Computed values

PBE+D3(BJ) run on orthorhombic HgSrPI (No. 25) (remark: without LO-TO splitting) finished: maximum zone-center phonon frequency (no LO-TO splitting) = 318 1/cm
PBE run on chalcopyrite ZnGeAs2 (I-42d), +1% uniaxial strain along [001] (remark: without LO-TO splitting) finished: maximum zone-center phonon frequency (no LO-TO splitting) = 255 1/cm [lab value: unstrained ZnGeAs2 (I-42d): highest zone-centre phonon = 276 cm⁻¹ (room-temperature micro-Raman)]
PET-MAD-S 1.6+D3(BJ) (machine-learned potential) run on tetragonal AlBN2 (No. 115) (remark: without LO-TO splitting) finished: maximum zone-center phonon frequency (no LO-TO splitting) = 969 1/cm
PBE run on diamond-cubic Ge (No. 227) (remark: without LO-TO splitting) finished: maximum zone-center phonon frequency (no LO-TO splitting) = 276 1/cm [lab value: highest zone-centre phonon = 300 cm⁻¹ (at room temperature, by Raman spectroscopy, on intrinsic Ge)]
Stillinger-Weber (force field) run on WSSe, 2D slab, biaxial strain ε∥ = -1.5% (remark: without LO-TO splitting) finished: maximum zone-center phonon frequency (no LO-TO splitting) = 482 1/cm
PET-OMAD-S (machine-learned potential) run on monoclinic Hg3CdSe2Te2 (No. 6) (remark: without LO-TO splitting) finished: maximum zone-center phonon frequency (no LO-TO splitting) = 161 1/cm
PBE run on paraelectric NbLiO3 (remark: without LO-TO splitting) finished: maximum zone-center phonon frequency (no LO-TO splitting) = 849 1/cm [lab value: NbLiO3 (R-3): highest zone-centre phonon = 738 cm⁻¹ (powder, Raman scattering)]
SevenNet-0 (machine-learned potential) run on Sc2Al2C2Ge (R3m) (remark: without LO-TO splitting) finished: maximum zone-center phonon frequency (no LO-TO splitting) = 662 1/cm
MACE-MPA-0 (machine-learned potential) run on tetragonal NiTiSi4 (No. 123) (remark: without LO-TO splitting) finished: maximum zone-center phonon frequency (no LO-TO splitting) = 344 1/cm
r2SCAN run on zinc-blende ZnTe (remark: without LO-TO splitting) finished: maximum zone-center phonon frequency (no LO-TO splitting) = 176 1/cm [lab value: highest zone-centre phonon = 177 cm⁻¹ (zinc blende, single crystal, 300 K, off-resonance Raman)]
PET-OMat-S+D3(BJ) (machine-learned potential) run on rutile SnO2 (P42/mnm), +1.2% biaxial strain in the (001) plane (remark: without LO-TO splitting) finished: maximum zone-center phonon frequency (no LO-TO splitting) = 703 1/cm [lab value: unstrained SnO2 (rutile, P42/mnm): highest zone-centre phonon = 782 cm⁻¹ (single crystal, B2g, Raman active)]
PBEsol run on tetragonal Al5PAs4 (No. 82) (remark: without LO-TO splitting) finished: maximum zone-center phonon frequency (no LO-TO splitting) = 406 1/cm